Calculated properties

Crystal & Space group & Case & experiment & Functional & Remark & Result \\
\hline
NiSi2 & Pnnm & - & - & WC & - & average DOS within approximately ±0.4 eV of the Fermi level 0.323 states/eV per atom \\
FeGe2 & I4/mcm & -2.4% uniaxial strain along [001] & - & r2SCAN & - & net spin moment 0.5 μB/atom \\
ScAgPdIn & F-43m & - & - & MACE-MPA-0 (machine-learned potential) & - & E_f -0.6 eV atom⁻¹ \\
Cu2NiSr & R3m, #160 & - & - & N12 & - & cell volume per atom 19 Å³/atom \\
AuMgTa2 & P4/mmm, #123 & - & - & HSEsol & - & average DOS within approximately ±0.2 eV of the Fermi level 0.521 states/eV per atom; Fermi velocity averaged over the Fermi surface 6.185 10⁵ m/s; arithmetic mean of the Voigt and Reuss shear moduli 59.46 GPa; E_Hill 157.0 GPa; elastic stiffness constant C11 276.6 GPa; elastic stiffness constant C12 72.30 GPa \\
InTi & P21/m, #11 & - & - & BLYP & doubtful & Fermi velocity averaged over the Fermi surface 2.263 10⁵ m/s \\
AuCa2NPt & P4/mmm, #123 & in the unit cell of Ca2NiAuN & - & HSE06 & - & calculated Eg 0.0 eV \\
F2LaLu3N2Se2 & Cm, #8 & -0.5% (010) biaxial strain & - & HSE06 & - & calculated direct band gap 2.812 eV \\
CdHg2S5Zn2 & I-4m2, #119 & in the unit cell of CdHg2Zn2Se5 & - & HSE06 & without LO-TO splitting & maximum zone-center phonon frequency (no LO-TO splitting) 264 cm⁻¹ \\
WRuCo2 & I-4m2 & - & - & PET-OMat-S (machine-learned potential) & - & arithmetic mean of the Voigt and Reuss shear moduli 126.5 GPa; E_Hill 323.6 GPa; elastic stiffness constant C11 348.0 GPa; elastic stiffness constant C12 178.7 GPa; elastic stiffness constant C13 194.8 GPa; elastic stiffness constant C33 366.5 GPa \\
Al6Nb2Ni3Rh & I4mm, #107 & - & - & PET-OMat-S (machine-learned potential) & - & transverse wave speed cT in a polycrystalline solid 3.470 km/s; elastic Debye temperature θD 479.5 K \\
MgSe2Zn & P-4m2, #115 & at a pressure of 1 GPa & - & LC-ωPBE & - & calculated direct band gap 7.597 eV \\
Cd2Mg2S3Se & P3m1, #156 & - & - & PBEsol+D3 & - & directionally averaged hole effective mass (harmonic mean) 0.443 m_0 \\
La2SbSe & C2/m, #12 & - & - & PET-OMat-S (machine-learned potential) & - & cell volume per atom 32 Å³/atom \\
CsAgAlF6 & C2 & on the lattice of RbAgAlF6 & - & r²SCAN+SOC & - & average DOS within approximately ±0.2 eV of the Fermi level 0.607 states/eV per atom \\
Al5AsP3Sb & R3m, #160 & - & - & PBEsol & - & minimum optical phonon frequency ω_min at the Γ point (imaginary modes negative) 44.96 cm⁻¹ \\
CaCo3GeSn & P-6m2, #187 & in the unit cell of CaRh3SnGe & - & PBEsol & - & minimum optical phonon frequency ω_min at the Γ point (imaginary modes negative) -28.00 cm⁻¹ \\
GeNbPd & P63mc, #186 & - & - & PBEsol & - & basal-plane ρλ 21.37 10⁻¹⁶ Ω m²; ρλ figure of merit for c-axis transport 13.17 10⁻¹⁶ Ω m²; VRH Poisson's ratio 0.348; longitudinal wave speed cL in a polycrystal 5.212 km/s; transverse wave speed cT in a polycrystalline solid 2.519 km/s; elastic Debye temperature θD 337.0 K \\
B2Al4Sb5As & P3m1 & - & - & HSE06 & - & elastic stiffness constant C13 34.34 GPa; elastic stiffness constant C33 160.6 GPa; elastic stiffness constant C44 36.14 GPa; VRH Poisson's ratio 0.241; Vickers hardness predicted by an empirical model 6.407 GPa; longitudinal wave speed cL in a polycrystal 5.191 km/s \\
half-Heusler ScPdSb & F-43m & - & band gap 0.23 eV & HSE06 & - & calculated Eg 0.5 eV \\
AuSn2 & Pnnm & +4.5% biaxial strain in the (010) plane & - & PBEsol & - & minimum optical phonon frequency ω_min at the Γ point (imaginary modes negative) 35.85 cm⁻¹ \\
Cu3Sn & Pm-3m, #221 & - & Cu3Sn (Cmcm): volume 14.28 Å³/atom (293 K, diffraction) & r2SCAN & - & cell volume per atom 14 Å³/atom \\
In3AlSb2As2 & R3m & -2.4% biaxial strain in the (0001) plane & - & r2SCAN & - & cell length a 4.295 Å; c-axis length 43.89 Å; density 5.433 g cm⁻³; nearest-neighbor distance averaged over all atoms 2.623 Å; d_min(Sb–first shell) 2.738 Å; maximum distance from Sb to its first-shell neighbors 2.817 Å \\
Ag2FeS4Sn & Fmm2, #42 & - & Ag2FeS4Sn (I-42m): volume 22.57 Å³/atom (diffraction) & r2SCAN & - & cell volume per atom 23 Å³/atom \\